formula; symmetry; system; experimental value; functional; remark; result
Y2Zn2Tl; P4/mbm; -; -; HSEsol; doubtful; density of states N(E) averaged over approximately E_F ± 0.2 eV 0.483 states/eV per atom
Mg3TeSe2; Immm; -1% biaxial strain in the (010) plane; -; r2SCAN meta-GGA; -; "hole eff. mass (directional harmonic avg.) 0.465 m0; energy difference ΔE with respect to the unstrained lattice 1.861 meV/atom; average of the two in-plane principal stresses (tension taken as positive) -1.343 GPa"
MnRu4Pb3; I4/mmm; +1.6% biaxial strain in the (001) plane, other dimensions held; -; HSE06 hybrid DFT; -; net spin moment 0.00 Bohr magnetons per atom
Cu2Al9; P21/c; +4.5% shear strain between [010] and [100]; -; GAM; -; density of states N(E) averaged over approximately E_F ± 0.4 eV 0.348 states/eV per atom
MnCo4MgAl2; Pmmm; -; -; r2SCAN meta-GGA; doubtful; theoretical band gap 0.00 eV
Ta4Cr2C3; P3m1; -; -; PET-OMat-S (machine-learned potential); -; "elastic modulus C44 75.96 GPa; Poisson's ratio (Hill) 0.294; aggregate compressional wave velocity V_P 5.422 km/s; transverse sound velocity v_t of the polycrystalline aggregate 2.929 km/s; Debye temperature Θ_D from the average sound velocity 417.8 K"
Cs2Rb2HgSb2; R-3m; -2% biaxial strain in the (0001) plane; -; PBEsol+D3; -; hole eff. mass (directional harmonic avg.) 1.149 m0
In2Al4P3Bi3; P3m1; -; -; GGA-PBEsol; -; ΔE_f -0.07 eV per atom
C10H10Br2N2; P-1; at 2 GPa; -; rVV10; -; hole eff. mass (directional harmonic avg.) 2.450 m0
C4H5F2NO2; P21/c; at 3 GPa; C4H5F2NO2 (P21/c) at ambient pressure: volume 9.49 Å³/atom (293 K, diffraction); HSE06+D3(BJ); -; volume 8.0 Å^3/atom
CaCu2SiTe3S; Pc; -; -; r2SCAN meta-GGA; doubtful; hole eff. mass (directional harmonic avg.) 0.735 m0
La4Bi3Te; Cmmm; -; -; r2SCAN meta-GGA; -; theoretical band gap 0.00 eV
La2Pt2SiGe3; Amm2; -1.5% uniaxial strain along [001]; -; PET-OMat-S (machine-learned potential); -; "energy difference ΔE with respect to the unstrained lattice 1.354 meV/atom; σ (uniaxial, tension positive) -1.367 GPa"
MoCo4Al5; P4/mmm; -; -; DFT-LDA; -; density of states N(E) averaged over approximately E_F ± 0.2 eV 0.660 states/eV per atom
epsilon-Co3N; -; spins alternating (0001) planes; -; LAK; -; "density of states N(E) averaged over approximately E_F ± 0.2 eV 0.565 states/eV per atom; largest local magnetic moment (spin contribution) 1.630 μB"
Cu4CdHgBr8; Amm2; -; -; SCAN+rVV10; -; m_e* 0.25 m0
BaScAuSe3; P21/m; -; -; HSE06 hybrid DFT; -; theoretical minimum direct band gap 0.926 eV
Nb8Ta3AlMo4; Pm-3m; -; -; GGA-PBEsol; -; volume 16.8 Å^3/atom
TaPt2Se4Te2; Cm; -; -; r2SCAN+rVV10; doubtful: the average over energy may be far from the value at the Fermi level itself, and can even change the other way; density of states N(E) averaged over approximately E_F ± 0.2 eV 0.450 states/eV per atom
K4Na2AsBi; P-6m2; -; -; PET-MAD-S 1.6 (machine-learned potential); -; ΔE_f -0.53 eV per atom
SnPbAs2; R3m; -; -; TPSS; -; "density of states N(E) averaged over approximately E_F ± 0.2 eV 0.460 states/eV per atom; average band velocity magnitude at E_F 7.620 10⁵ m/s"
Si5Ge3C2; Cm; at 6 GPa; -; r2SCAN meta-GGA; -; "d_max from Si to its first coordination shell 2.318 Å; relative volume change -4.754 %"
C2H6Br5SeTa; Cmc21; -0.8% biaxial strain in the (100) plane; -; r2SCAN+rVV10; -; "hole eff. mass (directional harmonic avg.) 2.097 m0; energy difference ΔE with respect to the unstrained lattice 0.196 meV/atom; average of the two in-plane principal stresses (tension taken as positive) -0.192 GPa"
Sb2STe2; P2/m; -1% uniaxial strain along [010]; -; r2SCAN+rVV10; -; theoretical minimum direct band gap 0.403 eV
Rh2AgGe; Fm-3m; -; -; vdW-DF3-opt2; -; "elastic modulus C44 6.34 GPa; Poisson's ratio (Hill) 0.464; aggregate compressional wave velocity V_P 4.398 km/s; transverse sound velocity v_t of the polycrystalline aggregate 1.139 km/s; Debye temperature Θ_D from the average sound velocity 158.3 K"
Fr3RbCu4; Pmmm; +0.5% biaxial strain in the (001) plane; -; r2SCAN+rVV10+SOC; -; "energy difference ΔE with respect to the unstrained lattice 0.132 meV/atom; average of the two in-plane principal stresses (tension taken as positive) 0.117 GPa"
Hf4Zr4Mo3WIr4; P-43m; +1.5% biaxial strain in the (001) plane; -; AM05; -; density of states N(E) averaged over approximately E_F ± 0.4 eV 0.839 states/eV per atom
ZrTiO4; I41md; at 9 GPa; ZrTiO4 (Pbcn): refractive index 2.2 (film, at 500 nm); GGA-PBEsol; -; "lowest Γ-point phonon frequency excluding acoustic modes (imaginary reported as negative) 43.70 1/cm; one-third of the trace of the high-frequency dielectric tensor 6.391; polarization-averaged long-wavelength refractive index 2.528; Δn (n_e − n_o) 0.147"
PtSiGe; P42/mmc; -; -; r2SCAN meta-GGA; -; volume 17.1 Å^3/atom
Ti2SiGeO8; I-4m2; on the lattice of Zr2SiGeO8; -; GGA-PBEsol; doubtful; m_e* 4.18 m0
IrB2; Pmmn; at 5 GPa; -; GGA-PBEsol; -; density of states N(E) averaged over approximately E_F ± 0.2 eV 0.269 states/eV per atom
WAs2; Pa-3; -; -; LAK; -; theoretical band gap 0.00 eV